Computed values

DFT (PBEsol) predicts that NbTi$_{4}$N$_{5}$ (R-3m, rhombohedral) has a heat of formation of -1.78 eV atom⁻¹.
DFT (PBEsol) gives Sn$_{2}$CGe (Pmm2, orthorhombic) (pressurized to 3 GPa) a distance from carbon to the furthest atom in its first coordination sphere of 1.965 Å and a ΔV/V$_{0}$ of -3.897 %.
DFT-LDA gives Al2NP (R3m) (+1% uniaxial strain along [1-100], other dimensions held) (remark: without LO-TO splitting) a highest optical phonon frequency at Γ of 647 cm^-1.
DFT (PBE) gives PtCoGeSi (P2$_{1}$, monoclinic) (+2.4% strain applied along the [100] axis) a near-Fermi-level density of states (DOS, window half-width ≈ 0.2 eV) of 0.550 states/eV per atom, an E$_{strain}$ of 1.371 meV atom⁻¹ and a σ$_{uniaxial}$ (tensile > 0) of 1.047 GPa.
PET-MAD-S 1.6 (machine-learned potential) predicts that δ-molybdenum mononitride (P6$_{3}$mc, hexagonal) (+2.25% strain applied along the [0001] axis) has an E$_{strain}$ of 6.079 meV atom⁻¹ and a σ$_{uniaxial}$ (tensile > 0) of 8.969 GPa.
rev-vdW-DF2 gives InCuSi (I4mm, tetragonal) a near-Fermi-level density of states (DOS, window half-width ≈ 0.2 eV) of 0.414 states/eV per atom.
PET-OMAD-S (machine-learned potential) predicts that rocksalt magnesium sulfide has a polycrystalline longitudinal elastic wave velocity v$_{l}$ of 7.293 km/s, a transverse elastic wave velocity in the polycrystal of 4.479 km/s and a θ$_{D}$^el of 568.5 K.
In experiments on unstrained SiC (3-layer polytype, F-43m), the highest zone-centre phonon is 795 cm⁻¹ (Raman). DFT (PBEsol) predicts that 10H-silicon carbide (P3m1, trigonal) ((0001)-plane biaxial strain: +1.2%) (remark: without LO-TO splitting) has a highest optical phonon frequency at Γ of 930 cm^-1.
In the lab, unstrained BeSe (zincblende, F-43m) shows a smallest direct gap of 5.5 eV (direct gap at zone centre). DFT (PBE) gives wurtzite beryllium selenide ((0001)-plane biaxial strain: +3%) a calculated smallest direct gap of 3.531 eV.
MACE-MPA-0 (machine-learned potential) gives ordered Ba$_{0.5}$Ca$_{0.5}$NbO$_{3}$ (P4mm, No. 99) a mean atomic volume of 13.9 A^3/atom.
MACE-MPA-0 (machine-learned potential) gives alpha-bismuth monoiodide (initial space group C2/m, form 2) (remark: doubtful: it includes the strain energy of another functional's geometry) a relative energy E$_{rel}$ vs. the C2/m (form 1) polymorph of 3.56 meV atom⁻¹.
Experimentally, GeO2 (P42/mnm) has a static permittivity of 14.5 (single crystal, in the basal plane, infrared reflectance). r2SCAN meta-GGA gives tetragonal germanium dioxide a static dielectric constant of 12.9.
DFT (PBEsol) predicts that FeMgO$_{2}$ (Pmmm, orthorhombic) (+1% (001) biaxial strain, out-of-plane dimension fixed) has a magnetic moment per atom of 0.00 μB/atom.
PET-OMat-S (machine-learned potential) gives CoCuAl (P3m1) a heat of formation of -0.04 eV atom⁻¹.
r2SCAN meta-GGA predicts that NiCo$_{2}$V$_{3}$Si$_{3}$ (P3m1, trigonal) has a near-Fermi-level density of states (DOS, window half-width ≈ 0.2 eV) of 0.344 states/eV per atom, a spin polarization near the Fermi level of 86.61 % and a max. atomic spin moment m$_{s}$ of 0.950 Bohr magnetons.
r2SCAN meta-GGA gives h-lithium manganese borate a max. atomic spin moment m$_{s}$ of 4.540 Bohr magnetons.
r2SCAN meta-GGA gives Cu3Ag3Sn2 (P4mm) (-4.5% biaxial strain in the (001) plane) a near-Fermi-level density of states (DOS, window half-width ≈ 0.2 eV) of 0.254 states/eV per atom and a mean in-plane stress (negative in compression) of -2.211 GPa.
r2SCAN meta-GGA predicts that AlLi$_{2}$Ti (Fm-3m, cubic) has a softest optical mode frequency at q = 0 (negative if unstable) of 241.5 cm^-1.
DFT (PBE) predicts that PbTiSr$_{2}$O$_{6}$ (P4/mmm, tetragonal) has a softest optical mode frequency at q = 0 (negative if unstable) of -261.9 cm^-1.
DFT (PBEsol) gives TiHfSr$_{2}$O$_{6}$ (Pmm2, orthorhombic) (-1% strain applied along the [010] axis) (remark: doubtful) a directionally averaged hole effective mass (harmonic mean) of 1.293 m0.
SevenNet-l3i5 (machine-learned potential) gives Ti$_{3}$NbO$_{8}$ (P2/m, monoclinic) ((010)-plane biaxial strain: -0.5%) an E$_{strain}$ of 0.561 meV atom⁻¹ and a mean in-plane stress (negative in compression) of -1.630 GPa.
optB88-vdW predicts that ReMoS$_{2}$Se$_{2}$ (Cm, monoclinic) ((100)-plane biaxial strain: +1%) has a near-Fermi-level density of states (DOS, window half-width ≈ 0.2 eV) of 0.446 states/eV per atom.
PBE+D3(BJ) predicts that W$_{3}$TaSe$_{5}$Te$_{3}$ (Pm, monoclinic) (remark: doubtful) has a near-Fermi-level density of states (DOS, window half-width ≈ 0.4 eV) of 0.293 states/eV per atom.
MACE-MPA-0+D3(BJ) (machine-learned potential) gives lead bromide (PbBr$_{2}$) (P4$_{2}$/mnm, tetragonal) (+1% (001) biaxial strain, out-of-plane dimension fixed) an E$_{strain}$ of 1.340 meV atom⁻¹ and a mean in-plane stress (negative in compression) of 0.548 GPa.
DFT-LDA gives BiIn$_{2}$Ag$_{2}$ (Cm, monoclinic) (same cell size and shape as Ag$_{2}$In$_{2}$Sn) (remark: doubtful: the k-mesh, or the interpolation on it, may be too coarse) a near-Fermi-level density of states (DOS, window half-width ≈ 0.2 eV) of 0.345 states/eV per atom.
SevenNet-0 (machine-learned potential) gives Si3CGe2 (P3m1) (-4.5% biaxial strain in the (0001) plane) (remark: doubtful: it relaxed to a cell whose proportions differ from the given one's by over 8%) an E$_{strain}$ of 24.86 meV atom⁻¹ and a mean in-plane stress (negative in compression) of -4.593 GPa.
MACE-MPA-0+D3(BJ) (machine-learned potential) gives BiAgPI (R3m, rhombohedral) (remark: without LO-TO splitting) a highest optical phonon frequency at Γ of 212 cm^-1.
DFT (PBEsol) gives SnTi$_{2}$O$_{6}$ (C222, orthorhombic) a conduction-band effective mass of 1.59 m0.
In experiments on BN (hexagonal (layered), P63/mmc), the smallest direct gap is 6.42 eV (film, 300 K, photocurrent excitation spectroscopy). PW91 gives wurtzite boron nitride (+1.5% (10-10) biaxial strain, out-of-plane dimension fixed) a calculated smallest direct gap of 8.120 eV.
r2SCAN meta-GGA predicts that Pb2ZrTiO6 (P4/mmm) has a calculated electronic band gap of 1.98 eV.
PET-OMAD-S (machine-learned potential) predicts that ordered W$_{0.5}$Mo$_{0.5}$ (Pmm2, orthorhombic) (+2.4% strain applied along the [010] axis) has a mean atomic volume of 15.7 A^3/atom.
revPBE predicts that Sc2V (P-6m2) has a near-Fermi-level density of states (DOS, window half-width ≈ 0.2 eV) of 1.027 states/eV per atom, an average band velocity magnitude at E$_{F}$ of 2.715 10⁵ m/s, a spin polarization near the Fermi level of -45.88 % and a max. atomic spin moment m$_{s}$ of 1.089 Bohr magnetons.